Compound  Space group  Case  measured  Theory  Remark  Result
Ti6AlGa2N3  C2/c, No. 15  -  -  PET-OMat-S (machine-learned potential)  -  VRH shear modulus G 81.51 GPa; modulus of elasticity (Hill average) 204.4 GPa; Γ-point frequency of the computational cell's topmost phonon branch 598.8 cm-1; total energy minus that of the C2/m configuration in which 67% of pairs are unlike 0.002 meV per atom; Poisson's ratio ν_H in the Hill approximation 0.254; polycrystalline longitudinal sound velocity 6.912 km/s
Lu4P3Bi  Pm-3m, No. 221  -  -  vdW-DF2  -  VRH shear modulus G 52.20 GPa; modulus of elasticity (Hill average) 126.1 GPa; C11 162.5 GPa; C12 26.60 GPa; C44 43.72 GPa; Poisson's ratio ν_H in the Hill approximation 0.208
ordered BeGe0.5Si0.5As2  P1, No. 1  -  -  PET-OMAD-S (machine-learned potential)  -  VRH shear modulus G 47.56 GPa; modulus of elasticity (Hill average) 117.0 GPa; Γ-point frequency of the computational cell's topmost phonon branch 578.7 cm-1; energy relative to the I-4 ordering 25.53 meV per atom; Poisson's ratio ν_H in the Hill approximation 0.230; polycrystalline longitudinal sound velocity 5.479 km/s
Cs2IrCl2Br4  I4/mmm, No. 139  -  -  SevenNet-0 (machine-learned potential)  -  VRH shear modulus G 2.95 GPa; modulus of elasticity (Hill average) 8.06 GPa; C11 14.80 GPa; C12 6.51 GPa; C13 8.19 GPa; C33 13.30 GPa
Sc2InO  R-3m  -  -  MACE-MPA-0 (machine-learned potential)  -  VRH shear modulus G 51.53 GPa; modulus of elasticity (Hill average) 131.7 GPa; C11 182.3 GPa; C12 74.05 GPa; C13 57.31 GPa; C33 154.6 GPa
ordered BaSn0.5Ge0.5O3  P4/mmm, No. 123  -  -  SevenNet-l3i5 (machine-learned potential)  -  VRH shear modulus G 95.66 GPa; modulus of elasticity (Hill average) 233.9 GPa; C11 254.3 GPa; C12 87.20 GPa; C13 84.35 GPa; C33 243.8 GPa
Cu8FeCo  Cmmm, No. 65  -  -  MACE-MPA-0 (machine-learned potential)  -  VRH shear modulus G 49.57 GPa; modulus of elasticity (Hill average) 133.0 GPa; Poisson's ratio ν_H in the Hill approximation 0.342; polycrystalline longitudinal sound velocity 4.878 km/s; transverse elastic wave velocity in the polycrystal 2.391 km/s; Debye temperature derived from elastic moduli 349.9 K
Hf2AuAl  I4/mmm, No. 139  -  -  PET-MAD-S 1.6 (machine-learned potential)  -  VRH shear modulus G 55.65 GPa; modulus of elasticity (Hill average) 146.6 GPa; C11 171.7 GPa; C12 96.01 GPa; C13 117.2 GPa; C33 213.1 GPa
NbCo4Ru5  P4/mmm, No. 123  -  -  PET-OMat-S (machine-learned potential)  -  VRH shear modulus G 103.5 GPa; modulus of elasticity (Hill average) 270.1 GPa; C11 385.9 GPa; C12 119.1 GPa; C13 184.3 GPa; C33 337.3 GPa
Mo2Ag2NiAl3  P4mm, No. 99  -  -  PET-OMat-S (machine-learned potential)  -  VRH shear modulus G 51.65 GPa; modulus of elasticity (Hill average) 138.0 GPa; C11 185.4 GPa; C12 151.2 GPa; C13 101.2 GPa; C33 187.7 GPa
HfCr4Ga3  P4/mmm  -  -  PET-OMat-S (machine-learned potential)  -  VRH shear modulus G 57.87 GPa; modulus of elasticity (Hill average) 148.1 GPa; C11 165.1 GPa; C12 107.3 GPa; C13 74.54 GPa; C33 167.4 GPa
VRu3  Imm2, No. 44  -  -  PET-OMat-S (machine-learned potential)  -  VRH shear modulus G 124.9 GPa; modulus of elasticity (Hill average) 325.1 GPa; Poisson's ratio ν_H in the Hill approximation 0.302; polycrystalline longitudinal sound velocity 6.395 km/s; transverse elastic wave velocity in the polycrystal 3.408 km/s; Debye temperature derived from elastic moduli 474.0 K
MgLi2SiS4  I-42m, No. 121  -  -  MACE-MPA-0 (machine-learned potential)  -  VRH shear modulus G 19.69 GPa; modulus of elasticity (Hill average) 51.00 GPa; C11 66.63 GPa; C12 40.98 GPa; C13 31.08 GPa; C33 46.25 GPa
LaInMgTeSe2  Pm, No. 6  -  -  PET-OMAD-S (machine-learned potential)  -  VRH shear modulus G 10.92 GPa; modulus of elasticity (Hill average) 27.16 GPa; Poisson's ratio ν_H in the Hill approximation 0.243; polycrystalline longitudinal sound velocity 2.557 km/s; transverse elastic wave velocity in the polycrystal 1.489 km/s; Debye temperature derived from elastic moduli 155.5 K
CH4N2Te  P2_1/c, No. 14  -  -  r²SCAN+D3(BJ)  -  VRH shear modulus G 4.70 GPa; modulus of elasticity (Hill average) 12.50 GPa; Poisson's ratio ν_H in the Hill approximation 0.329
CaNi3Si2  P6/mmm, No. 191  -  -  SevenNet-l3i5 (machine-learned potential)  -  VRH shear modulus G 66.33 GPa; modulus of elasticity (Hill average) 169.5 GPa; C11 187.5 GPa; C12 69.12 GPa; C13 100.1 GPa; C33 255.4 GPa
Ti4VGa3  I4/mmm  -  -  PBEsol  -  VRH shear modulus G 53.23 GPa; modulus of elasticity (Hill average) 141.5 GPa; C11 239.3 GPa; C12 44.91 GPa; C13 127.5 GPa; C33 163.6 GPa
LiCa2CuO4  P4/mmm, No. 123  -  -  MACE-MPA-0 (machine-learned potential)  -  VRH shear modulus G 61.76 GPa; modulus of elasticity (Hill average) 156.1 GPa; C11 277.1 GPa; C12 40.46 GPa; C13 32.23 GPa; C33 230.6 GPa
Ta5Ti3  Im-3m, No. 229  -  -  EAM (force field)  -  VRH shear modulus G 56.28 GPa; modulus of elasticity (Hill average) 150.4 GPa; C11 193.3 GPa; C12 132.8 GPa; C44 85.19 GPa; Poisson's ratio ν_H in the Hill approximation 0.336
Cr5Te6Se2  C2/m, No. 12  -  -  MACE-MPA-0 (machine-learned potential)  -  VRH shear modulus G 23.79 GPa; modulus of elasticity (Hill average) 59.15 GPa; Poisson's ratio ν_H in the Hill approximation 0.243; polycrystalline longitudinal sound velocity 3.409 km/s; transverse elastic wave velocity in the polycrystal 1.986 km/s; Debye temperature derived from elastic moduli 224.1 K
Ga2B3N5  Cm, No. 8  -  -  PET-MAD-S 1.6 (machine-learned potential)  -  VRH shear modulus G 203.9 GPa; modulus of elasticity (Hill average) 495.1 GPa; Poisson's ratio ν_H in the Hill approximation 0.214; Vickers hardness predicted by an empirical model 30.78 GPa; polycrystalline longitudinal sound velocity 10.44 km/s; transverse elastic wave velocity in the polycrystal 6.298 km/s
wurtzite mercury selenide  -  -  HgSe (F-43m): shear modulus 14.8 GPa (isotropic average of measured elastic constants)  r2SCAN  -  VRH shear modulus G 13.28 GPa; modulus of elasticity (Hill average) 36.58 GPa; C11 68.46 GPa; C12 44.23 GPa; C13 35.20 GPa; C33 79.80 GPa
Zr5In2N3  R-3m, No. 166  -  -  PET-OMat-S (machine-learned potential)  -  VRH shear modulus G 76.80 GPa; modulus of elasticity (Hill average) 193.9 GPa; C11 239.4 GPa; C12 87.20 GPa; C13 87.87 GPa; C33 221.5 GPa
CsYbBr3  Pm-3m  -  -  PBEsol  -  VRH shear modulus G 14.04 GPa; modulus of elasticity (Hill average) 35.58 GPa; C11 59.61 GPa; C12 8.46 GPa; C44 9.17 GPa; Poisson's ratio ν_H in the Hill approximation 0.268
MgHgPbSnTe4  P2/m, No. 10  -  -  MACE-MPA-0 (machine-learned potential)  -  VRH shear modulus G 13.69 GPa; modulus of elasticity (Hill average) 36.84 GPa; Poisson's ratio ν_H in the Hill approximation 0.345; polycrystalline longitudinal sound velocity 2.865 km/s; transverse elastic wave velocity in the polycrystal 1.392 km/s; Debye temperature derived from elastic moduli 148.0 K
V5RuSi2  P-4m2, No. 115  -  -  PET-OMat-S (machine-learned potential)  -  VRH shear modulus G 106.5 GPa; modulus of elasticity (Hill average) 271.8 GPa; C11 325.1 GPa; C12 157.8 GPa; C13 109.1 GPa; C33 420.0 GPa
Sr2YScAg4Zn4  C2/m, No. 12  -  -  PET-OMat-S (machine-learned potential)  -  VRH shear modulus G 17.18 GPa; modulus of elasticity (Hill average) 45.97 GPa; Poisson's ratio ν_H in the Hill approximation 0.338; polycrystalline longitudinal sound velocity 3.434 km/s; transverse elastic wave velocity in the polycrystal 1.700 km/s; Debye temperature derived from elastic moduli 198.8 K
CsLuZnF6  P312  on the lattice of CsScZnF6  -  PBEsol  -  VRH shear modulus G 11.37 GPa; modulus of elasticity (Hill average) 31.32 GPa; C11 65.34 GPa; C12 44.20 GPa; C13 31.02 GPa
PbGe2S3  P2_1/m, No. 11  -  -  PET-OMat-S (machine-learned potential)  doubtful: it relaxed to a cell whose proportions differ from the given one's by over 8%  VRH shear modulus G 4.72 GPa; modulus of elasticity (Hill average) 12.40 GPa; Poisson's ratio ν_H in the Hill approximation 0.315; polycrystalline longitudinal sound velocity 1.886 km/s; transverse elastic wave velocity in the polycrystal 0.980 km/s; Debye temperature derived from elastic moduli 111.3 K
cubic calcium metasilicate perovskite  Pm-3m, No. 221  -  -  PBEsol  -  VRH shear modulus G 162.8 GPa; modulus of elasticity (Hill average) 395.6 GPa; C11 378.3 GPa; C12 158.1 GPa; C44 211.6 GPa
MgBe3SeTe3  Amm2, No. 38  -  -  MACE-MPA-0 (machine-learned potential)  -  VRH shear modulus G 26.31 GPa; modulus of elasticity (Hill average) 68.26 GPa; Poisson's ratio ν_H in the Hill approximation 0.297; polycrystalline longitudinal sound velocity 4.569 km/s; transverse elastic wave velocity in the polycrystal 2.454 km/s; Debye temperature derived from elastic moduli 281.4 K
Zn2AuAl  P4/mmm  -  -  MACE-MPA-0 (machine-learned potential)  -  VRH shear modulus G 14.43 GPa; modulus of elasticity (Hill average) 40.82 GPa; C11 97.61 GPa; C12 69.04 GPa; C13 66.46 GPa; C33 117.2 GPa